Calculated properties

compound  space group  system  method  remark  result  experiment
CaC2-type barium peroxide  -  -  vdW-DF-cx  -  mean atomic volume 16.5 Å³ per atom  volume = 16.52 Å³/atom (diffraction)
MoTiW2Se8  Pmm2  at p = 0.5 GPa  GFN1-xTB (tight binding)  -  mean atomic volume 18.8 Å³ per atom  -
BiAgPd2  Fm-3m  -  GGA-PBEsol  -  enthalpy of formation -0.20 eV atom⁻¹  -
MnTiMg2O6  P4/mmm  -  GGA-PBEsol  not the ground state; doubtful  D(E) averaged from about 0.2 eV below to about 0.2 eV above EF 0.065 states/eV per atom; spin polarization around the Fermi energy 61.23 %  -
MoTi  Pm-3m  -  EAM (force field)  -  Voigt–Reuss–Hill shear modulus 85.56 GPa; Hill-averaged Young's modulus 221.2 GPa; elastic stiffness coefficient c11 265.4 GPa; elastic stiffness coefficient c12 134.1 GPa; elastic stiffness coefficient c44 102.1 GPa; Hill-averaged Poisson ratio 0.293  -
MnNa5F8  C2/m  -  r²SCAN  -  highest spin magnetic moment among all atomic sites 3.750 μ_B  -
ordered Ga0.25In0.75N  P3m1  -  LDA  -  mean atomic volume 14.0 Å³ per atom  -
wurtzite gallium nitride  P63mc  biaxially strained by -1.5% in the (11-20) plane  PET-MAD-S 1.6 (machine-learned potential)  -  strain energy 6.166 meV/atom; average in-plane normal stress (+ tensile, − compressive) -5.860 GPa  -
inverse spinel cadmium stannate  Imma  -  GGA-PBE  -  mean atomic volume 14.7 Å³ per atom  Cd2SnO4 (Pbam): volume = 12.51 Å³/atom (diffraction)
NbPb2AlO6  Amm2  Amm2-ordered, unlike-pair fraction 67%  HSE06  doubtful: it includes the strain energy of another functional's geometry  ΔE relative to the Pmm2 configuration 25.92 meV/atom  -
ZrAl2PbO6  R32  -  GGA-PBEsol  -  calculated smallest direct gap 2.857 eV  -
SnPtCdLi  F-43m  -  MACE-MPA-0 (machine-learned potential)  without LO-TO splitting  ω_max(Γ) 281 cm^-1  -
wurtzite CdSe  P63mc  -  r²SCAN  -  mean atomic volume 28.9 Å³ per atom  volume = 28.05 Å³/atom (diffraction)
Al3AsSb2  P3m1  -  GGA-PBE  -  calculated smallest direct gap 0.164 eV  -
pyrite-type SnO2  Pa-3  -  GGA-PBEsol  doubtful  calculated band gap 0.80 eV  SnO2 (rutile, P42/mnm): band gap = 3.5 eV
ordered Mg0.4Zn0.6O  Cm  biaxially strained by -1.2% in the (001) plane  GGA-PBEsol  -  CBM effective mass 0.24 m_e  -